DFT results

Formula & Symmetry & System & Method & Remark & Result & measured \\
\hline
Cs2TiBr4Cl2 & I4/mmm & on the lattice of Rb2TiBr4Cl2 & HSE & - & calculated smallest valence-to-conduction band gap at the same k-point 2.627 eV & - \\
K2Ag2Cd2SeS3 & P1 & - & r²SCAN & doubtful: the cell and its end members may not have kept one structure & KAgCdSe2–KAgCdS2 mixing energy (P2/c endmembers as reference) 1.227 meV atom⁻¹ & - \\
tetradymite-type Sb2SeTe2 & R-3m & at 1 GPa & r2SCAN+D3(BJ) & - & min. optical phonon freq. at Γ (imag. as negative) 47.11 1/cm & - \\
L12 FePd3 & - & - & GGA-PBEsol & doubtful & Fermi-surface average of vF 2.740 10⁵ m/s & - \\
Ni3Sn4 & C2/m & - & PET-OMat-S (machine-learned potential) & - & atomic volume 18.2 Å³/atom & volume 17.86 Å³/atom (diffraction) \\
Cd2ZnS2Te & P3m1 & - & r²SCAN & without LO-TO splitting & highest optical phonon frequency at Γ 297 1/cm & - \\
W2Ru3Cu3 & Amm2 & - & HSE & - & atomic volume 13.3 Å³/atom & - \\
BaZnBO3F & P-6 & - & LDA & - & formation enthalpy -3.05 eV/atom & - \\